Simulation summary

Ru5Ni in P-6m2, no. 187 was studied in DFT (PBEsol), where its lattice parameter along the a axis equals 2.675 Å, its length of lattice vector c equals 12.50 Å, its mass density equals 12.08 g/cm3 and its average nearest-neighbor distance equals 2.579 Å.
ordered W0.5Mo0.5O2 in P-6m2, no. 187 (+2% biaxial strain in the (0001) plane) was studied in PBE+D3(BJ), where its lattice parameter along the a axis equals 2.873 Å, its length of lattice vector c equals 9.937 Å, its mass density equals 8.037 g/cm3, its average nearest-neighbor distance equals 2.056 Å, its minimum first-shell coordination distance d_min of Mo equals 2.052 Å and its first-shell Mo bond distance (max.) equals 2.052 Å.
Within DFT (PBE), tetragonal TlInTe2 in I4/mcm, no. 140 is found to have a lattice parameter along the a axis of 8.713 Å, a length of lattice vector c of 7.315 Å, a mass density of 6.870 g/cm3, an average nearest-neighbor distance of 3.060 Å, a minimum first-shell coordination distance d_min of Te of 2.861 Å and a first-shell Te bond distance (max.) of 2.861 Å. Experimentally, TlInTe2 (I4/mcm) has a = 8.478, c = 7.186 Å (diffraction).
Within DFT (r2SCAN), h-TiAl2 is found to have a lattice parameter along the a axis of 3.911 Å, a cell parameter along the b axis of 12.07 Å, a length of lattice vector c of 3.991 Å, a mass density of 3.590 g/cm3, an average nearest-neighbor distance of 2.719 Å and a minimum first-shell coordination distance d_min of Al of 2.707 Å. Experimentally, it has a = 3.959, b = 12.094, c = 4.032 Å (diffraction, on the paper's own axes). Experimentally, TiAl2 (I41/amd) has a density of 3.512 g/cm³ (X-ray density).
Within DFT (PBE), ordered NiGe0.5Si0.5 in Pmn21, no. 31 is found to have a lattice parameter along the a axis of 3.401 Å, a cell parameter along the b axis of 5.324 Å, a length of lattice vector c of 5.733 Å, a mass density of 6.979 g/cm3, an average nearest-neighbor distance of 2.321 Å and a minimum first-shell coordination distance d_min of Ge of 2.363 Å.
Within DFT (PBE), ordered Hf0.5Ti0.5O2 in I-4m2, no. 119 (+0.75% biaxial strain in the (001) plane) is found to have a lattice parameter along the a axis of 3.940 Å, a length of lattice vector c of 10.05 Å, a mass density of 6.180 g/cm3, an average nearest-neighbor distance of 2.000 Å, a minimum first-shell coordination distance d_min of O of 1.983 Å and a first-shell O bond distance (max.) of 2.142 Å. In the lab, unstrained Hf0.5Ti0.5O2 (Pbcn) shows a density of 7.21 g/cm³.
Within DFT (PBE), MgMnTe2 in P-4m2, no. 115 (-1.2% uniaxial strain along [001]) is found to have a lattice parameter along the a axis of 4.541 Å, a length of lattice vector c of 6.318 Å, a mass density of 4.263 g/cm3, an average nearest-neighbor distance of 2.745 Å, a minimum first-shell coordination distance d_min of Te of 2.723 Å and a first-shell Te bond distance (max.) of 2.810 Å.
Within DFT (PBEsol), ordered CoSi0.5Ge0.5 in P4/mmm, no. 123 (-2% uniaxial strain along [110]) is found to have a lattice parameter along the a axis of 4.036 Å, a length of lattice vector c of 2.774 Å, a mass density of 8.046 g/cm3, an average nearest-neighbor distance of 2.448 Å, a minimum first-shell coordination distance d_min of Co of 2.448 Å and a first-shell Co bond distance (max.) of 2.448 Å.